When TiC (Fm-3m) is measured, the volume is 10.13 Å³/atom (diffraction). HSE06+D3 predicts that rock-salt TiC (Fm-3m) has a volume of 10 Å³ per atom.
Experiment gives Rh2Gd (Fd-3m) a = 7.514 Å (MgCu2 type, Gd-rich sample). LAK gives cubic Laves phase Rh₂Gd a lattice constant a of 7.662 Å.
Experimentally, Rb3Ta2AsS11 (Cc) has an optical gap of 2.21 eV (powder, electronic absorption spectroscopy). evGW0 gives Rb3Ta2AsS11 (Cc) (on the r2SCAN+rVV10 structure) a calculated band gap of 3.5 eV.
r²SCAN+D3 predicts that beta-MoAg₂O₄ (remark: D3 may have made this false) has an electronic permittivity of 4.90.
In experiments on AlPd (Pm-3m), a = 3.05 Å (CsCl type). LAK predicts that B2 AlPd (Pm-3m, cubic) has a lattice constant a of 3.088 Å.
Experimentally, CoCl2 (R-3m) has an optical gap of 3.35 eV (single crystal, charge-transfer absorption edge). rev-vdW-DF2 gives CdCl2-type CoCl2 (R-3m) a calculated least direct gap of 0.18 eV.
HSE06+D3 predicts that montebrasite (LiAlPO₅H) has a formation energy of -2.5 eV per atom.
When TlSbS2 (P-1) is measured, the static permittivity is 11.891 (300 K). PBE+D3 gives triclinic TlSbS₂ a static dielectric constant of 42.